Task: estimate the HSE06 result for Cd5Se3Te2 [Imm2] (-0.8% biaxial strain in the (010) plane).
Answer: calculated min. direct gap 1.292 eV, strain energy 0.925 meV atom⁻¹ and mean in-plane stress (negative in compression) -0.589 GPa
Measurements on CdSe0.6Te0.4 (hexagonal, P63mc) find a band gap of 1.55 eV (film, optical absorption).

Q: What does HSE06@PBE give for Ca2PCl [R-3m]?
A: The calculated min. direct gap is 2.604 eV.